A freestanding sheet of Bi₂Te₂Se (space group R3m) (number of layers: 2) was studied in PBE+D3(BJ), where its average nearest-neighbor distance equals 3.022 Å, its geometric thickness (center to center of the outermost atoms) equals 17.33 Å and its mean interlayer distance equals 9.910 Å.

a (001)-oriented C54-titanium disilicide surface (d_slab = 10.7 Å) was studied in DFT-LDA, where its surface energy γ equals 2.3 J m⁻².

Neutral Vac_{Cd} in CdZn₂Se₃ (space group P6₃mc) (relative to the pure elements, supercell of 48 atoms) was studied in r2SCAN meta-GGA (remark: doubtful), where its E_f equals 3.3 eV.

Fe7Co4Ni3 (space group P4/mmm) was studied in r2SCAN meta-GGA, where its electronic density of states near the Fermi level (within about 0.4 eV) equals 0.786 states/eV per atom, its spin polarization around the Fermi energy equals -66.61 % and its max. atomic spin moment m_s equals 3.047 μ_B.

Within PBE+D2, Si_{As} (next to 4 Al) in GaAl₂PAs₂ (space group P3m1) (1/8 substitution) (remark: doubtful) is found to have a net spin magnetisation per cell of 0.014 μ_B and a max. atomic spin moment m_s of 0.002 μ_B.

Within DFT (PBE), Si_{Sb} (next to 4 Cu and 8 Ni) in Ni₃Cu₃Sb₂ (space group P4̄m2) (12.5% Si-doped) is found to have an electronic density of states near the Fermi level (within about 0.4 eV) of 0.538 states/eV per atom.

Within rev-vdW-DF2+U, P substituting for Te in CrSiTe3 (space group R-3) (1 in 18) (remark: doubtful: the moment doesn't fit the electron count, so bands are partly filled on this k-mesh) is found to have a net spin magnetisation per cell of 17.31 μ_B and a max. atomic spin moment m_s of 3.548 μ_B.

SnGeSi2C4 (space group Pm) was studied in DFT (PBEsol), where its calculated density equals 5.066 g/cm3, its average nearest-neighbor distance equals 1.927 Å, its avg. distance from Sn to its 4 NNs equals 2.096 Å and its avg. distance from Ge to its 4 NNs equals 1.989 Å.

a (001)-oriented rutile hafnia surface (space group P4₂/mnm) (d_slab = 4.8 Å) was studied in DFT-LDA, where its ionization potential equals 5.0 eV.

Within PBE+rVV10L, NbNiSi (space group F4̄3m) (remark: doubtful: it includes the strain energy of another functional's geometry) is found to have a formation enthalpy of -0.3 eV/atom.

Within DFT (PBEsol), LaY5Ta2O14 (space group C2/m) (remark: doubtful: the cell and its end members may not have kept one structure) is found to have a mixing enthalpy with respect to Cmcm La₃TaO₇ and Cmcm Y₃TaO₇ of -17.84 meV per atom.

Within DFT (PBEsol), Zn_{Ag} in AgAl₆ (space group C2/m) (1/4 substitution) (remark: doubtful) is found to have an electronic density of states near the Fermi level (within about 0.4 eV) of 0.375 states/eV per atom.

Within r2SCAN+rVV10, a sheet of BN (space group P-6m2) (4 layers) is found to have a computed bandgap energy of 4.9 eV. Experimentally, BN (P-6m2) has an optical gap of 6.15 eV (nanostructure, 1 layer, 4 K, deep-UV reflectance contrast).

Within PBE+D3(BJ), ordered In₀.₅Ga₀.₅Se₀.₅Te₀.₅ (space group R3m) is found to have a single-crystal elastic constant C33 of 36.54 GPa, a single-crystal elastic constant C44 of 12.86 GPa and a Poisson's ratio (Voigt–Reuss–Hill average) of 0.244.

Within DFT (PBE), a (112̄0)-oriented zirconium carbosulfide MAX phase surface (d_slab = 5.1 Å) is found to have a surface energy γ of 2.1 J m⁻².

The (10-10) surface of PtTe2 (space group P-3m1) (10.5 Å film) was studied in r2SCAN+SOC, where its electronic density of states near the Fermi level (within about 0.2 eV) equals 0.304 states/eV per atom.

ordered Hf₀.₂₅Zr₀.₂₅Ti₀.₅N (space group R3̄m) was studied in DFT (PBE), where its computed bandgap energy equals 0.0 eV.

MgZn₅S₂Se₃Te (space group Pm) was studied in MACE-MPA-0 (machine-learned potential), where its bulk modulus B_0 equals 51 GPa.

B_{C} in Si₂CO₆ (space group C2) (25% B-doped) was studied in DFT (PBEsol), where its net spin magnetisation per cell equals 0.976 μ_B and its max. atomic spin moment m_s equals 0.146 μ_B.

RuCoNiPdSi8 (space group R3m) was studied in DFT (PBE), where its calculated density equals 5.299 g/cm3, its average nearest-neighbor distance equals 2.370 Å, its cell parameter a equals 3.887 Å, its lattice constant c equals 39.49 Å, its avg. distance from Ni to its 8 NNs equals 2.374 Å and its avg. distance from Pd to its 8 NNs equals 2.502 Å.

GaAlN2 (space group Pmc21) was studied in PBE0@PBE, where its computed smallest valence-to-conduction band gap at the same k-point equals 5.022 eV.

Zr₃C₂N (space group Immm) was studied in WC (remark: doubtful: it includes the strain energy of another functional's geometry), where its mixing enthalpy with respect to Fm3̄m ZrN and Fm3̄m ZrC equals -44.18 meV per atom.

ZnSiO₃ (zinc metasilicate) (space group Ibam) was studied in DFT (PBE), where its computed bandgap energy equals 3.5 eV.

Within DFT-LDA, neutral Vac_{Mg} (site 2 of 2) in ordered Mg₀.₃₇₅Zn₀.₆₂₅O (space group Amm2) (supercell of 32 atoms) (remark: doubtful: the moment doesn't fit the electron count, so bands are partly filled on this k-mesh) is found to have a net spin magnetisation per cell of 1.841 μ_B and a max. atomic spin moment m_s of 0.326 μ_B.